Computed values

crystal; symmetry; case; functional; remark; volume [Å³ per atom]; experimental value
TiS2; P-3m1; -; LDA; -; 17.2; volume = 19.14 Å³/atom (diffraction)
ordered Ge2.5Si0.5N4; I-4; -; PBEsol; -; 11.0; -
AlCu; P4/mmm; -; SevenNet-l3i5 (machine-learned potential); doubtful: it relaxed to a cell whose proportions differ from the given one's by over 8%; 13.4; AlCu (C2/m): volume = 14.03 Å³/atom (diffraction)
A15 Ti3Pt; -; -; PBE; -; 16.0; volume = 15.91 Å³/atom (diffraction)
PtSiCSn; R3m; at a pressure of 4 GPa; r²SCAN+rVV10; -; 14.8; -
NaMgAs; P4/nmm; -2.25% (001) biaxial strain; optB86b-vdW; -; 22.1; unstrained NaMgAs (P4/nmm): volume = 23.26 Å³/atom (diffraction)
Au3In2; P-3m1; -1% [11-20] uniaxial strain; PBE; -; 22.0; -
CdGeO2; P4mm; at 1 GPa; r²SCAN+rVV10; -; 13.5; -